DFT results

Q: What does r2SCAN+D3(BJ) give for CClN (Pmmn) (remark: without LO-TO splitting)?
A: The highest phonon wavenumber at q = 0 (without LO–TO splitting) is 2265 cm⁻¹.
Measurements on CClN (Pmmn) find a highest zone-centre phonon of 2210 cm⁻¹ (polycrystal, 78 K, Raman).

Task: estimate the r2SCAN result for Al₃Ir₂PdZr₃ (P6̄2m, hexagonal).
Answer: DOS near E_F (about ±0.2 eV) 0.416 states/eV per atom

Task: estimate the r2SCAN result for NbSi₂Zr (P2₁/m, monoclinic).
Answer: ρ(300 K) 32.4 uOhm cm

Q: What does r2SCAN give for zabuyelite (Li2CO3) (C2/c)?
A: The computed band gap is 5.84 eV.
Experimentally, it has an optical gap of 7.5 eV (roughly, between 7.1 and 7.6 eV by the onset's assumed shape, at 295 K, by reflection electron energy loss spectroscopy).

Q: What does PBEsol+DMFT give for Co₄NiPt₃ (C222, orthorhombic)?
A: The computed band gap is 0.00 eV.

Q: What does r2SCAN give for Ag₂MgPbS₄ (P4̄2m, tetragonal)?
A: The volume is 24.6 Å³ per atom.

Q: What does r2SCAN give for cubic aluminum phosphide ((111) biaxial strain, ε = +1.5%) (remark: without LO-TO splitting)?
A: The highest phonon wavenumber at q = 0 (without LO–TO splitting) is 433 cm⁻¹.
Experimentally, unstrained AlP (zincblende, F-43m) has a zone-centre TO phonon of 439.4 cm⁻¹ (single crystal).

Q: What does HSE06+BSE give for Cs₂F₆KSb (Fm3̄m, cubic)?
A: The binding energy E_b of the lowest-energy direct exciton is 1.546 eV, the optical gap (lowest bright exciton) is 3.914 eV and the refractive index n at 589 nm with electron-hole interaction is 1.709.

Q: What does PBEsol give for O₈PbSi₂Sn (Cmm2, orthorhombic) (remark: doubtful: two programs disagree under PBEsol)?
A: The average κ_L at 300 K is 7.836 W/m-K and the κ_l,avg (300 K, no isotope scattering) is 7.890 W/m-K.

Q: What does r2SCAN give for hafnium digermanide (Fddd, orthorhombic)?
A: The heat of formation is -0.43 eV/atom.

Q: What does HSE12s give for ordered Sc₄ZrZn₀.₅Hg₀.₅ (I4/mmm, tetragonal) (+2% uniaxial deformation along [110])?
A: The DOS near E_F (about ±0.4 eV) is 1.024 states/eV per atom, the strain energy per atom is 2.417 meV per atom and the σ (uniaxial, tension positive) is 1.657 GPa.

Q: What does PBEsol give for LaO₈V₂Y (I4̄m2, tetragonal) (P = 12 GPa) (remark: without LO-TO splitting)?
A: The highest phonon wavenumber at q = 0 (without LO–TO splitting) is 957 cm⁻¹.

Q: What does r2SCAN give for Mg3ZnCl8 (C2) (remark: doubtful: it relaxed to a cell whose proportions differ from the given one's by over 8%)?
A: The heat of formation is -1.89 eV/atom.

Q: What does MS0 give for Al₆Sc₂Zr (P6/mmm, hexagonal)?
A: The computed band gap is 0.00 eV.

Task: estimate the HSE06 result for CaLuMgO₆W (Cm, monoclinic).
Answer: computed band gap 0.00 eV

Task: estimate the PBEsol result for Cu₂GeMgS₂Te₂ (Fmm2, orthorhombic).
Answer: heat of formation -0.39 eV/atom